Relaxed structures from a DFT study of interstitial Cr in SrBi2Ta2O9 (Cmc21)

They can include metastable forms and reference structures, such as a clean host or a free molecule. Learned potentials proposed many of the starting structures, and made any amorphous part.

A periodic cell (Bi36CrO162Sr18Ta36, charge +4, atomic moments summing to 1.8 μB), relaxed in r2SCAN with forces of up to 0.13 eV/Å left:
253
Lattice="12.5713 8.3291 0 12.5713 -8.3291 0 0 0 -16.6749" pbc="T T T"
Bi 17.631 -1.301 -16.317
Bi 7.566 -1.223 -16.278
Bi 5.066 1.508 -16.32
Bi 20.132 1.538 -16.302
Bi 7.563 4.263 -16.297
Bi 17.576 4.339 -16.266
O 10.431 -2.669 -15.546
O 14.681 -2.722 -15.51
O 2.097 0.064 -15.496
O 23.006 0.087 -15.54
O 14.72 2.834 -15.505
O 10.477 2.864 -15.525
O 10.834 -5.484 -15.395
O 14.287 -5.509 -15.406
O 14.311 0.042 -15.402
O 10.891 0.062 -15.388
O 10.856 5.608 -15.374
O 14.273 5.594 -15.4
O 18.868 0.085 -15.167
O 6.314 -2.702 -15.089
O 18.873 -2.713 -15.12
O 6.27 0.064 -15.097
O 6.308 2.843 -15.114
O 18.835 2.843 -15.124
O 12.557 -7.173 -14.083
O 12.577 -1.631 -14.078
O 16.549 -1.058 -14.129
O 8.627 -0.994 -14.096
O 3.967 1.756 -14.084
O 21.175 1.751 -14.135
O 12.586 3.906 -14.078
O 8.626 4.526 -14.088
O 16.528 4.546 -14.116
Sr 12.58 -4.168 -13.981
Ta 10.484 -1.37 -13.998
Ta 14.695 -1.396 -14.014
Ta 2.121 1.395 -14.008
Sr 12.584 1.382 -13.976
Ta 23.036 1.388 -14.006
Ta 10.478 4.159 -13.994
Ta 14.672 4.167 -13.999
Sr 12.587 6.948 -13.974
Bi 5.035 -1.558 -13.553
Bi 20.183 -1.608 -13.555
Bi 17.638 1.188 -13.602
Bi 17.619 -4.39 -13.546
Bi 7.557 -4.34 -13.546
Bi 7.589 1.176 -13.509
O 10.449 -2.871 -12.76
O 23.01 -0.101 -12.758
O 14.694 -2.847 -12.718
O 2.117 -0.069 -12.719
O 10.44 2.679 -12.74
O 14.705 2.7 -12.714
O 10.839 -5.625 -12.617
O 14.284 -5.604 -12.628
O 10.874 -0.064 -12.61
O 14.309 -0.05 -12.624
O 10.889 5.481 -12.616
O 14.286 5.498 -12.619
O 18.9 -2.906 -12.351
O 18.889 -0.125 -12.409
O 18.852 2.661 -12.383
O 6.303 -2.875 -12.345
O 6.27 -0.099 -12.323
O 6.322 2.67 -12.318
O 8.615 -4.564 -11.324
O 16.539 -4.526 -11.302
O 12.557 -3.954 -11.332
O 3.956 -1.793 -11.31
O 21.202 -1.8 -11.349
O 8.624 0.961 -11.344
O 12.545 1.636 -11.303
O 12.576 7.18 -11.314
Sr 12.573 -6.951 -11.219
Ta 10.475 -4.184 -11.239
Ta 14.683 -4.202 -11.24
Sr 12.574 -1.418 -11.232
O 16.525 0.992 -11.176
Ta 10.472 1.38 -11.223
Ta 14.675 1.359 -11.226
Sr 12.576 4.15 -11.206
Ta 10.485 6.915 -11.233
Ta 14.676 6.922 -11.229
Bi 17.63 -1.373 -10.922
Bi 20.149 1.539 -10.868
Bi 7.552 -1.26 -10.772
Bi 5.063 1.51 -10.798
Bi 7.585 4.309 -10.775
Bi 17.572 4.355 -10.831
O 10.484 -2.686 -9.975
O 23.06 0.071 -9.972
O 14.283 -5.527 -9.853
O 14.586 -2.75 -9.936
O 2.13 0.055 -9.93
O 14.649 2.827 -9.927
O 10.389 2.856 -9.945
O 10.882 -5.496 -9.843
O 14.202 0.043 -9.844
O 10.878 0.052 -9.832
O 10.873 5.599 -9.841
O 14.243 5.595 -9.847
O 18.861 0.027 -9.711
O 18.806 2.796 -9.655
O 6.314 -2.759 -9.569
O 18.844 -2.74 -9.589
O 6.269 0.04 -9.566
O 6.343 2.799 -9.554
O 16.479 -1.056 -8.799
O 8.605 -1.035 -8.57
Bi 17.404 1.093 -8.561
O 21.194 1.754 -8.623
O 16.505 4.543 -8.587
O 12.593 -7.163 -8.499
Ta 10.463 -6.928 -8.471
Sr 12.592 -4.16 -8.47
Ta 10.458 -1.362 -8.475
Ta 14.643 -1.395 -8.48
Ta 2.106 1.391 -8.458
Sr 12.558 1.402 -8.451
O 3.966 1.785 -8.529
O 12.532 3.917 -8.511
Ta 14.662 4.192 -8.458
O 8.617 4.683 -8.501
O 12.574 -1.604 -8.45
Ta 10.476 4.187 -8.435
Sr 12.562 6.964 -8.433
Bi 17.595 -4.463 -8.052
Bi 7.45 -4.441 -8.069
Bi 5.027 -1.635 -7.987
Bi 20.08 -1.649 -7.977
Bi 7.519 1.142 -8.015
O 10.451 -2.868 -7.221
O 23.03 -0.075 -7.183
O 10.41 2.702 -7.166
O 14.663 2.739 -7.153
O 10.838 -5.614 -7.064
O 14.308 -5.574 -7.062
O 14.709 -2.828 -7.147
O 2.122 -0.055 -7.145
O 14.419 -0.024 -7.064
O 14.254 5.522 -7.07
O 10.822 -0.048 -7.05
O 18.799 2.348 -6.987
O 10.892 5.508 -7.05
O 18.294 -0.168 -6.928
O 6.255 -2.991 -6.813
O 6.256 -0.122 -6.753
O 6.305 2.643 -6.786
O 18.816 -2.901 -6.739
O 3.947 -1.819 -5.761
O 21.185 -1.803 -5.829
O 12.586 1.605 -5.781
Sr 12.59 -6.945 -5.685
O 8.633 -4.502 -5.75
O 16.579 -4.47 -5.724
Ta 14.735 -4.193 -5.674
Ta 10.572 -4.103 -5.708
O 12.56 -3.937 -5.735
Sr 12.602 -1.372 -5.661
Ta 23.02 -1.4 -5.672
O 8.572 0.995 -5.665
Ta 10.395 1.361 -5.665
Ta 14.54 1.423 -5.671
Ta 14.658 6.93 -5.664
O 12.571 7.198 -5.7
Cr 18.239 1.259 -5.637
Sr 12.55 4.18 -5.641
O 16.516 1.349 -5.532
Bi 17.524 -1.676 -5.295
Bi 5.112 1.477 -5.238
Bi 7.604 4.248 -5.161
Bi 17.543 4.429 -5.158
Bi 7.588 -1.26 -5.141
Bi 20.907 1.822 -5.033
O 10.479 -2.654 -4.449
O 14.664 -2.712 -4.387
O 18.746 0.026 -4.438
O 2.153 0.069 -4.37
O 22.935 0.115 -4.419
O 18.891 2.626 -4.367
O 10.482 2.863 -4.412
O 14.543 2.875 -4.369
O 10.784 -5.519 -4.321
O 14.306 -5.514 -4.279
O 10.897 0.083 -4.278
O 14.304 0.052 -4.29
O 10.845 5.627 -4.264
O 14.273 5.605 -4.274
O 18.85 -2.797 -3.998
O 6.288 -2.697 -3.974
O 6.28 0.043 -3.976
O 6.36 2.779 -3.986
O 8.631 -1.026 -3.053
O 12.557 -7.193 -3.02
O 12.552 -1.617 -2.974
O 8.613 4.524 -2.999
O 16.529 4.515 -3.004
Sr 12.605 -4.135 -2.879
Ta 10.507 -1.371 -2.888
Ta 14.7 -1.373 -2.887
O 16.543 -1.06 -2.927
Ta 2.173 1.399 -2.887
O 3.999 1.731 -2.889
O 21.249 1.834 -2.935
O 12.547 3.958 -2.922
Ta 10.495 4.164 -2.878
Ta 14.674 4.179 -2.881
Sr 12.594 6.913 -2.86
Ta 10.621 -6.957 -2.821
Sr 12.566 1.405 -2.848
Bi 17.632 -4.395 -2.408
Bi 5.053 -1.541 -2.383
Bi 7.564 1.199 -2.426
Bi 7.575 -4.299 -2.252
Bi 20.204 -1.659 -2.347
Bi 17.548 1.145 -2.31
O 10.444 -2.886 -1.672
O 14.637 -2.852 -1.609
O 2.067 -0.061 -1.596
O 23.047 -0.107 -1.635
O 10.454 2.674 -1.625
O 14.684 2.71 -1.613
O 10.931 -5.621 -1.481
O 14.243 -5.604 -1.513
O 10.849 -0.065 -1.483
O 14.263 -0.051 -1.516
O 10.853 5.482 -1.485
O 14.285 5.511 -1.494
O 18.903 -0.137 -1.268
O 18.877 -2.918 -1.203
O 6.32 -2.841 -1.163
O 6.289 -0.087 -1.201
O 6.34 2.663 -1.195
O 18.812 2.68 -1.234
O 8.625 -4.528 -0.293
O 21.197 -1.772 -0.286
O 16.528 1.002 -0.312
O 16.533 -4.532 -0.238
O 12.543 -3.912 -0.171
O 3.963 -1.74 -0.184
O 8.613 1.014 -0.156
O 12.6 1.621 -0.187
O 12.548 7.166 -0.174
Ta 10.524 -4.153 -0.099
Ta 14.697 -4.19 -0.125
Sr 12.593 -1.389 -0.084
Ta 10.45 1.369 -0.096
Ta 14.647 1.376 -0.111
Sr 12.575 4.148 -0.081
Ta 10.501 6.909 -0.085
Ta 14.686 6.919 -0.103
Sr 12.61 -6.964 -0.038

A periodic cell (Bi36CrO162Sr18Ta36, charge +2, atomic moments summing to 3.5 μB), relaxed in r2SCAN:
253
Lattice="12.5713 8.3291 0 12.5713 -8.3291 0 0 0 -16.6749" pbc="T T T"
Bi 17.601 -1.252 -16.307
Bi 7.555 -1.232 -16.316
Bi 5.042 1.534 -16.306
Bi 20.108 1.555 -16.324
Bi 7.552 4.302 -16.304
Bi 17.588 4.334 -16.325
O 10.423 -2.703 -15.524
O 14.697 -2.707 -15.525
O 2.115 0.07 -15.521
O 23.015 0.065 -15.519
O 10.453 2.844 -15.517
O 14.679 2.844 -15.514
O 10.844 -5.509 -15.404
O 14.286 -5.512 -15.394
O 10.882 0.043 -15.397
O 14.253 0.041 -15.394
O 10.865 5.598 -15.399
O 14.26 5.602 -15.4
O 6.293 -2.696 -15.132
O 18.86 -2.703 -15.115
O 6.281 0.072 -15.109
O 18.865 0.079 -15.128
O 6.31 2.847 -15.111
O 18.838 2.859 -15.137
O 12.572 -7.185 -14.086
O 12.568 -1.655 -14.087
O 8.621 -1.01 -14.111
O 16.522 -1.012 -14.107
O 3.964 1.757 -14.105
O 21.178 1.756 -14.102
O 12.565 3.913 -14.081
O 8.626 4.55 -14.106
O 16.518 4.546 -14.125
Sr 12.565 -4.177 -13.996
Ta 10.471 -1.378 -14.011
Ta 14.668 -1.386 -14.016
Ta 2.115 1.389 -14.01
Sr 12.573 1.392 -13.984
Ta 23.029 1.396 -14.015
Ta 10.476 4.163 -14.003
Ta 14.674 4.172 -14.01
Sr 12.571 6.949 -13.984
Bi 7.543 -4.337 -13.563
Bi 5.035 -1.564 -13.558
Bi 20.146 -1.59 -13.551
Bi 17.601 1.185 -13.578
Bi 17.616 -4.363 -13.533
Bi 7.554 1.194 -13.529
O 10.451 -2.864 -12.745
O 14.681 -2.865 -12.744
O 2.125 -0.09 -12.74
O 23.029 -0.084 -12.738
O 10.442 2.686 -12.738
O 14.693 2.693 -12.737
O 10.862 -5.615 -12.624
O 14.279 -5.618 -12.625
O 10.876 -0.065 -12.619
O 14.267 -0.065 -12.623
O 10.879 5.492 -12.62
O 14.268 5.493 -12.623
O 6.3 -2.877 -12.361
O 18.899 -0.079 -12.356
O 18.855 2.66 -12.376
O 18.868 -2.877 -12.341
O 6.27 -0.102 -12.331
O 6.316 2.676 -12.327
O 8.611 -4.558 -11.355
O 16.535 -4.54 -11.332
O 12.563 -3.953 -11.305
O 3.955 -1.81 -11.333
O 21.197 -1.78 -11.344
O 8.631 0.967 -11.328
O 16.521 0.976 -11.304
O 12.564 1.632 -11.31
O 12.58 7.186 -11.299
Sr 12.572 -6.95 -11.224
Ta 10.459 -4.181 -11.246
Ta 14.681 -4.193 -11.249
Sr 12.576 -1.419 -11.22
Ta 10.477 1.365 -11.235
Ta 14.675 1.359 -11.237
Sr 12.579 4.148 -11.213
Ta 10.474 6.92 -11.235
Ta 14.675 6.919 -11.236
Bi 20.088 1.537 -10.886
Bi 17.599 -1.288 -10.828
Bi 7.547 -1.228 -10.77
Bi 5.051 1.553 -10.76
Bi 17.569 4.374 -10.788
Bi 7.563 4.348 -10.744
O 10.475 -2.7 -9.966
O 14.652 -2.723 -9.966
O 2.152 0.063 -9.957
O 23.02 0.07 -9.958
O 14.689 2.831 -9.954
O 10.427 2.85 -9.961
O 14.291 -5.515 -9.855
O 14.265 5.595 -9.852
O 10.841 -5.51 -9.846
O 10.896 0.047 -9.84
O 14.246 0.043 -9.845
O 10.88 5.598 -9.847
O 6.306 -2.723 -9.566
O 18.837 -2.699 -9.557
O 6.278 0.068 -9.556
O 18.858 0.07 -9.637
O 18.818 2.791 -9.611
O 6.323 2.852 -9.551
O 16.523 -1.037 -8.697
O 8.627 -0.998 -8.563
O 16.52 4.547 -8.602
O 12.598 -7.181 -8.55
Ta 10.483 -6.929 -8.474
Sr 12.595 -4.159 -8.48
O 12.594 -1.626 -8.482
Ta 10.47 -1.366 -8.47
Ta 14.678 -1.393 -8.472
Ta 2.113 1.396 -8.465
O 3.968 1.782 -8.541
O 12.572 3.915 -8.534
Ta 10.471 4.167 -8.467
Ta 14.675 4.174 -8.462
O 8.631 4.614 -8.526
Sr 12.594 1.392 -8.426
O 21.206 1.751 -8.38
Sr 12.587 6.949 -8.449
Bi 17.514 1.202 -8.311
Bi 7.453 -4.405 -7.991
Bi 17.611 -4.374 -7.999
Bi 5.048 -1.558 -7.989
Bi 7.562 1.2 -7.986
Bi 20.056 -1.551 -7.93
O 10.436 -2.863 -7.201
O 14.731 -2.86 -7.184
O 2.107 -0.064 -7.173
O 23.082 -0.077 -7.174
O 10.462 2.695 -7.183
O 14.687 2.711 -7.171
O 10.934 -5.614 -7.069
O 14.286 -5.591 -7.069
O 10.872 -0.06 -7.066
O 14.396 -0.048 -7.057
O 10.907 5.483 -7.066
O 14.299 5.502 -7.069
O 18.607 2.705 -6.896
O 6.299 -2.856 -6.769
O 6.28 -0.083 -6.778
O 18.639 -0.029 -6.828
O 6.327 2.691 -6.773
O 18.815 -2.855 -6.738
O 8.688 -4.654 -5.783
O 12.575 -3.883 -5.767
O 3.966 -1.715 -5.769
O 21.209 -1.713 -5.814
O 8.623 0.999 -5.778
O 12.595 1.592 -5.751
Sr 12.619 -6.98 -5.685
O 16.56 -4.523 -5.741
Ta 14.722 -4.191 -5.682
Ta 10.6 -4.123 -5.701
Sr 12.616 -1.346 -5.662
Ta 10.468 1.365 -5.677
Ta 14.696 1.389 -5.663
Sr 12.596 4.127 -5.657
Ta 10.511 6.87 -5.7
Ta 14.672 6.929 -5.674
O 12.592 7.161 -5.748
O 16.57 1.183 -5.596
Cr 18.559 1.408 -5.429
Bi 21.216 1.524 -5.402
Bi 7.542 -1.24 -5.202
Bi 5.073 1.521 -5.211
Bi 7.547 4.282 -5.185
Bi 17.491 4.416 -5.207
Bi 17.504 -1.451 -5.127
O 10.449 -2.701 -4.416
O 14.677 -2.711 -4.414
O 2.103 0.08 -4.399
O 23.066 0.058 -4.422
O 10.471 2.844 -4.405
O 14.631 2.868 -4.391
O 10.928 -5.516 -4.322
O 14.274 -5.507 -4.288
O 10.872 0.047 -4.284
O 14.313 0.048 -4.276
O 10.88 5.587 -4.289
O 14.283 5.602 -4.286
O 18.71 0.028 -4.075
O 18.825 -2.754 -3.986
O 6.29 -2.716 -4.005
O 6.28 0.064 -4.004
O 6.335 2.826 -3.997
O 18.604 2.811 -4.05
O 21.282 1.756 -3.221
O 12.565 -7.208 -2.973
O 12.568 -1.635 -2.993
O 16.52 -1.155 -2.962
O 8.62 -1.024 -2.999
O 3.981 1.737 -2.981
O 8.621 4.545 -3.014
O 16.499 4.585 -2.983
Sr 12.593 -4.146 -2.854
Ta 10.468 -1.376 -2.891
Ta 14.648 -1.395 -2.885
Ta 2.147 1.395 -2.895
Sr 12.579 1.392 -2.877
O 12.561 3.926 -2.943
Ta 10.473 4.161 -2.889
Ta 14.664 4.17 -2.88
Sr 12.586 6.915 -2.871
Ta 10.6 -6.944 -2.848
Bi 7.415 -4.414 -2.54
Bi 17.609 -4.372 -2.388
Bi 5.023 -1.575 -2.403
Bi 20.128 -1.595 -2.385
Bi 17.533 1.143 -2.378
Bi 7.554 1.182 -2.408
O 10.484 -2.864 -1.63
O 14.627 -2.882 -1.623
O 2.112 -0.087 -1.63
O 23.011 -0.078 -1.624
O 10.443 2.686 -1.621
O 14.704 2.684 -1.618
O 10.877 -5.616 -1.503
O 14.262 -5.629 -1.51
O 10.878 -0.064 -1.505
O 14.278 -0.068 -1.502
O 10.866 5.495 -1.507
O 14.249 5.492 -1.493
O 6.291 -2.918 -1.251
O 18.816 2.613 -1.256
O 18.859 -2.908 -1.213
O 6.278 -0.117 -1.207
O 18.866 -0.136 -1.224
O 6.317 2.657 -1.204
O 8.611 -4.575 -0.263
O 21.192 -1.777 -0.262
O 16.517 -4.559 -0.235
O 12.563 -3.953 -0.162
O 3.945 -1.786 -0.222
O 8.627 0.976 -0.21
O 16.512 0.968 -0.179
O 12.572 1.622 -0.194
O 12.559 7.189 -0.194
Ta 10.437 -4.172 -0.113
Ta 14.665 -4.19 -0.112
Sr 12.567 -1.42 -0.088
Ta 10.472 1.364 -0.111
Ta 14.664 1.365 -0.103
Sr 12.566 4.143 -0.086
Ta 10.477 6.91 -0.104
Ta 14.667 6.918 -0.115
Sr 12.588 -6.948 -0.048

A periodic cell (Bi36CrO162Sr18Ta36, charge +6), relaxed in r2SCAN with forces of up to 0.16 eV/Å left:
253
Lattice="12.5713 8.3291 0 12.5713 -8.3291 0 0 0 -16.6749" pbc="T T T"
Bi 17.606 -1.34 -16.274
Bi 7.548 -1.242 -16.295
Bi 5.04 1.496 -16.319
Bi 20.125 1.505 -16.277
Bi 7.546 4.233 -16.288
Bi 17.559 4.325 -16.259
O 10.427 -2.688 -15.515
O 14.663 -2.718 -15.525
O 2.087 0.064 -15.504
O 22.988 0.063 -15.52
O 10.482 2.841 -15.505
O 14.708 2.841 -15.514
O 10.816 -5.503 -15.408
O 14.27 -5.51 -15.402
O 10.882 0.046 -15.393
O 14.308 0.045 -15.394
O 10.841 5.583 -15.373
O 14.262 5.595 -15.397
O 18.86 0.068 -15.151
O 6.299 -2.71 -15.098
O 18.865 -2.736 -15.109
O 6.251 0.044 -15.096
O 6.291 2.817 -15.105
O 18.82 2.827 -15.128
O 12.542 -7.18 -14.083
O 12.579 -1.624 -14.064
O 16.546 -1.082 -14.144
O 8.615 -0.997 -14.085
O 21.16 1.734 -14.145
O 3.954 1.752 -14.085
O 12.586 3.899 -14.065
O 8.614 4.501 -14.062
O 16.523 4.538 -14.133
Sr 12.567 -4.168 -13.978
Ta 10.466 -1.369 -13.993
Ta 14.684 -1.407 -14.014
Ta 2.108 1.389 -14.009
Sr 12.577 1.373 -13.973
Ta 23.028 1.382 -14.001
Ta 10.467 4.149 -13.989
Ta 14.662 4.164 -13.997
Sr 12.58 6.941 -13.971
Bi 7.547 -4.346 -13.55
Bi 5.026 -1.551 -13.572
Bi 17.641 1.182 -13.602
Bi 17.586 -4.396 -13.546
Bi 20.173 -1.617 -13.536
Bi 7.554 1.178 -13.534
O 10.443 -2.856 -12.736
O 14.692 -2.864 -12.728
O 2.112 -0.081 -12.725
O 23.005 -0.091 -12.735
O 10.445 2.68 -12.719
O 14.717 2.69 -12.717
O 10.824 -5.611 -12.631
O 14.268 -5.616 -12.627
O 10.866 -0.056 -12.611
O 14.343 -0.056 -12.612
O 10.883 5.484 -12.622
O 14.291 5.491 -12.616
O 6.297 -2.871 -12.359
O 18.874 -0.138 -12.395
O 18.854 2.65 -12.393
O 18.88 -2.92 -12.346
O 6.255 -0.1 -12.33
O 6.306 2.675 -12.314
O 21.191 -1.809 -11.351
O 8.603 -4.562 -11.316
O 16.525 -4.557 -11.31
O 12.555 -3.955 -11.33
O 3.949 -1.801 -11.287
O 8.607 0.965 -11.327
O 12.554 1.622 -11.295
O 12.574 7.17 -11.308
Sr 12.559 -6.96 -11.224
Ta 10.462 -4.185 -11.237
Ta 14.665 -4.209 -11.242
Sr 12.575 -1.42 -11.234
Ta 10.452 1.369 -11.232
Ta 14.655 1.363 -11.223
Sr 12.574 4.146 -11.213
Ta 10.471 6.9 -11.233
Ta 14.663 6.921 -11.23
O 16.528 1.029 -11.071
Bi 17.631 -1.387 -10.892
Bi 20.146 1.537 -10.864
Bi 17.545 4.382 -10.858
Bi 7.539 -1.249 -10.803
Bi 5.011 1.52 -10.794
Bi 7.556 4.258 -10.83
O 10.878 -5.521 -9.863
O 10.496 -2.706 -9.946
O 14.602 -2.742 -9.942
O 23.05 0.044 -9.948
O 2.123 0.058 -9.938
O 10.389 2.833 -9.928
O 14.619 2.832 -9.925
O 14.267 -5.524 -9.85
O 10.877 0.038 -9.846
O 14.213 0.037 -9.832
O 10.864 5.578 -9.848
O 14.234 5.592 -9.84
O 18.853 0.025 -9.693
O 18.776 2.782 -9.667
O 18.847 -2.781 -9.599
O 6.291 -2.741 -9.586
O 6.24 0.024 -9.558
O 6.324 2.789 -9.56
O 16.503 -1.056 -8.747
Bi 17.346 1.179 -8.703
O 8.595 -1.022 -8.578
O 3.957 1.782 -8.565
O 21.173 1.765 -8.603
O 16.508 4.53 -8.605
O 12.592 -7.17 -8.488
Sr 12.581 -4.155 -8.478
Ta 14.654 -1.402 -8.479
Ta 10.441 -1.344 -8.488
Ta 2.094 1.387 -8.461
Sr 12.551 1.389 -8.475
Ta 23.017 1.402 -8.482
O 12.518 3.908 -8.486
Ta 14.671 4.197 -8.457
O 8.616 4.666 -8.476
Sr 12.551 6.963 -8.452
O 12.578 -1.579 -8.425
Ta 10.489 4.162 -8.444
Bi 17.592 -4.435 -8.065
Bi 5.036 -1.559 -8.079
Bi 7.401 -4.428 -8.038
Bi 20.141 -1.734 -8.015
Bi 7.496 1.17 -8.024
O 10.431 -2.833 -7.196
O 14.672 -2.842 -7.153
O 2.141 -0.063 -7.151
O 14.694 2.726 -7.159
O 10.828 -5.598 -7.097
O 14.326 -5.58 -7.053
O 10.8 -0.026 -7.058
O 23.005 -0.04 -7.146
O 10.396 2.712 -7.141
O 10.889 5.525 -7.067
O 14.264 5.514 -7.062
O 14.466 -0.021 -7.041
O 18.581 2.458 -6.991
O 18.346 0.049 -6.866
O 6.228 -2.908 -6.828
O 18.8 -2.867 -6.761
O 6.227 -0.1 -6.768
O 6.285 2.667 -6.783
O 8.596 -4.561 -5.828
O 21.171 -1.811 -5.836
O 12.575 1.609 -5.792
Sr 12.569 -6.928 -5.69
O 16.583 -4.376 -5.678
Ta 14.725 -4.197 -5.673
Ta 10.53 -4.091 -5.737
O 12.515 -3.974 -5.711
O 3.927 -1.804 -5.695
Sr 12.587 -1.393 -5.676
O 8.525 1.024 -5.675
Ta 10.343 1.353 -5.667
Ta 14.463 1.428 -5.678
Ta 10.436 6.893 -5.685
Ta 14.601 6.947 -5.66
O 12.571 7.2 -5.719
Cr 18.197 1.306 -5.634
Sr 12.533 4.183 -5.644
O 16.571 1.432 -5.443
Bi 17.449 -1.737 -5.22
Bi 7.538 -1.281 -5.166
Bi 5.092 1.473 -5.23
Bi 21.149 1.688 -5.152
Bi 7.572 4.237 -5.163
Bi 17.412 4.586 -5.234
O 18.924 2.437 -4.554
O 18.648 0.026 -4.487
O 10.66 -5.609 -4.401
O 10.449 -2.711 -4.404
O 14.613 -2.702 -4.413
O 2.11 0.08 -4.374
O 22.919 0.069 -4.403
O 10.475 2.832 -4.393
O 14.554 2.882 -4.391
O 14.309 -5.51 -4.272
O 10.87 0.058 -4.298
O 14.308 0.069 -4.288
O 10.848 5.606 -4.278
O 14.242 5.607 -4.272
O 18.806 -2.816 -3.994
O 6.267 -2.721 -4.006
O 6.255 0.035 -3.986
O 6.345 2.766 -3.974
O 12.513 -7.172 -3.028
O 12.552 -1.604 -2.98
O 8.605 -1.051 -3.048
O 16.532 -1.144 -3.024
O 21.2 1.756 -3.015
O 8.604 4.522 -3.013
O 16.502 4.543 -3.031
Sr 12.579 -4.141 -2.891
Ta 10.469 -1.372 -2.889
Ta 14.659 -1.391 -2.889
Ta 2.156 1.398 -2.881
O 3.983 1.701 -2.884
O 12.537 3.935 -2.924
Ta 10.482 4.153 -2.874
Ta 14.652 4.176 -2.879
Sr 12.572 6.918 -2.852
Ta 10.581 -6.974 -2.791
Sr 12.544 1.389 -2.836
Bi 17.611 -4.402 -2.387
Bi 5.037 -1.56 -2.378
Bi 7.534 1.194 -2.429
Bi 20.197 -1.674 -2.304
Bi 7.589 -4.316 -2.233
Bi 17.51 1.119 -2.232
O 10.452 -2.859 -1.641
O 14.621 -2.873 -1.624
O 2.029 -0.069 -1.6
O 23.019 -0.108 -1.608
O 10.438 2.681 -1.602
O 14.694 2.695 -1.625
O 10.877 -5.603 -1.505
O 14.226 -5.613 -1.509
O 10.825 -0.055 -1.492
O 14.297 -0.067 -1.513
O 10.84 5.481 -1.493
O 14.263 5.501 -1.488
O 18.802 2.66 -1.267
O 18.868 -2.951 -1.193
O 6.325 -2.853 -1.176
O 18.88 -0.166 -1.241
O 6.274 -0.1 -1.196
O 6.322 2.645 -1.187
O 8.609 -4.511 -0.301
O 21.184 -1.787 -0.28
O 16.528 1.006 -0.282
O 16.519 -4.544 -0.224
O 12.524 -3.926 -0.171
O 3.95 -1.749 -0.195
O 12.603 1.604 -0.197
O 12.526 7.157 -0.164
Ta 14.681 -4.199 -0.122
Ta 10.516 -4.149 -0.087
Sr 12.579 -1.391 -0.084
O 8.59 1.015 -0.134
Ta 10.42 1.358 -0.091
Ta 14.622 1.377 -0.1
Sr 12.561 4.14 -0.076
Ta 10.495 6.892 -0.068
Ta 14.672 6.911 -0.103
Sr 12.597 -6.968 -0.037
